According to r²SCAN, a neutral Nb vacancy (next to 1 Al, 12 Co and 3 Nb) in Nb<sub>3</sub>Co<sub>8</sub>Al (space group No. 156) (supercell size: 36 atoms, reference: pure elements) has a formation energy of 2.4 eV. According to r²SCAN, In<sub>4</sub>Ga<sub>2</sub>PAs<sub>5</sub> (space group No. 6) has a formation energy of -0.4 eV per atom. At the LAK level, a neutral Se vacancy (site 4 of 4) in Ge<sub>8</sub>S<sub>3</sub>Se<sub>4</sub>Te (space group No. 6) (supercell size: 32 atoms, reference: pure elements) (remark: doubtful: it includes the strain energy of another functional's geometry) shows a formation energy of 1.9 eV. At the rev-vdW-DF2 level, YTiNbIr<sub>2</sub> (100) (space group No. 119) (thickness t = 6.5 Å) (remark: doubtful: it includes the strain energy of another functional's geometry) shows a surface energy of 2.1 J/m². According to r²SCAN, alpha-CuAlBr<sub>4</sub> (101) (space group No. 112) (thickness t = 15.0 Å) has a theoretical band gap of 2.8 eV. As measured, bulk CuAlBr4 (P-42c) has an optical gap of 4.39 eV (powder, diffuse reflectance onset). According to WC, Ba2ZnNSb (space group P21/m) has a mean electron effective mass of 0.62 electron masses. At the r²SCAN level, LaY<sub>5</sub>As<sub>5</sub>P (space group No. 8) shows a density of 5.424 g/cm³, a mean distance to the nearest neighbour of 2.893 Å, a lattice constant a of 7.184 Å, a lattice constant b of 12.44 Å, a lattice constant c of 7.184 Å and a β of the conventional cell of 109.5 °. At the r²SCAN level, Pt<sub>3</sub>Au<sub>2</sub> (10-11) (space group No. 166) (thickness t = 9.7 Å) shows a mean distance to the nearest neighbour of 2.709 Å, a distance between the film's outermost nuclei of 8.589 Å and a shortest distance between two atoms of 2.649 Å. According to r2SCAN+rVV10, a substitutional Al impurity at the Fe site in Nb<sub>2</sub>Fe<sub>3</sub>Co (space group No. 194) (substitution level 1/18) (remark: doubtful: it includes the strain energy of another functional's geometry) has a substitution energy of -1.0 eV. According to PBEsol, CuCoS<sub>2</sub> (space group No. 166) has an elastic constant C33 of 342.7 GPa, an elastic constant C44 of 14.07 GPa and a Poisson's ratio (Hill average) of 0.359. At the PET-MAD-S 1.6 (machine-learned potential) level, neutral H in an interstitial position in Pb<sub>2</sub>SSe (space group No. 8) (supercell size: 36 atoms, reference: pure elements) shows a formation energy of 1.2 eV. At the HSE06 level, a substitutional Sn impurity at the Bi site in LiRuBi<sub>2</sub>O<sub>6</sub> (space group No. 14) (substitution level 1/8) (remark: not the ground state) shows a lattice constant a of 5.429 Å, a lattice constant b of 5.822 Å, a lattice constant c of 9.487 Å, a mean distance from the doped site to its 8 nearest neighbours of 2.347 Å and a change in volume per atom of -0.016 %. According to r²SCAN, Pb substituting for In in La2Sc2In2O (space group I4/mmm) (1 in 10) has a density of states within about 0.4 eV of the Fermi level of 0.662 states/eV per atom. At the r2SCAN+D3(BJ)-ATM level, the (001) surface of NbVMo3 (space group Cmcm) (8.8 Å film) shows a work function of 4.5 eV. At the PBEsol level, a neutral Ni vacancy (site 3 of 3) in Fe<sub>2</sub>Pt<sub>3</sub>Ni<sub>3</sub> (space group No. 47) (supercell size: 32 atoms, reference: pure elements) shows a formation energy of 1.6 eV. At the PET-OMAD-S (machine-learned potential) level, Pd<sub>6</sub>TeS<sub>5</sub> (space group No. 155) shows a formation energy of -0.2 eV per atom. According to HSE06, a neutral Pt vacancy in Sc<sub>3</sub>Pt<sub>2</sub>Zn<sub>9</sub> (space group No. 12) (calculated in a cell of 28 atoms) has a density of states within about 0.4 eV of the Fermi level of 0.422 states/eV per atom. At the r2SCAN+SOC level, a neutral Rh vacancy in Mg<sub>3</sub>RhPt<sub>2</sub> (space group No. 164) (calculated in a cell of 48 atoms) shows a density of states within about 0.4 eV of the Fermi level of 0.243 states/eV per atom. At the HSE06 level, a neutral N vacancy (site 2 of 4) in Y<sub>2</sub>Sc<sub>4</sub>AlN<sub>7</sub> (space group No. 166) (supercell size: 42 atoms, reference: pure elements) (remark: doubtful: it includes the strain energy of another functional's geometry) shows a formation energy of 3.6 eV. According to r²SCAN, a substitutional P impurity at the O site in CaO (space group No. 194) (substitution level 1/16) (remark: doubtful) has a largest spin moment on one atom of 0.555 μB. At the HSE06 level, a neutral Nb vacancy in NbNiSi (space group No. 74) (supercell size: 36 atoms, reference: pure elements) (remark: doubtful: it includes the strain energy of another functional's geometry) shows a formation energy of 3.2 eV. According to PBEsol, PdPt<sub>2</sub>NiGe<sub>2</sub> (space group No. 156) has a lowest optical phonon at the zone centre (negative if imaginary) of 85.28 cm⁻¹. At the r²SCAN level, CoPtNi<sub>2</sub>Al<sub>4</sub> (110) (space group No. 99) (thickness t = 4.1 Å) (remark: doubtful) shows a density of states within about 0.2 eV of the Fermi level of 0.451 states/eV per atom and a spin polarisation near the Fermi level of -4.86 %. According to MACE-MPA-0 (machine-learned potential), NiCuSb<sub>2</sub> (11-20) (space group No. 164) (thickness t = 6.1 Å) has a surface energy of 0.7 J/m².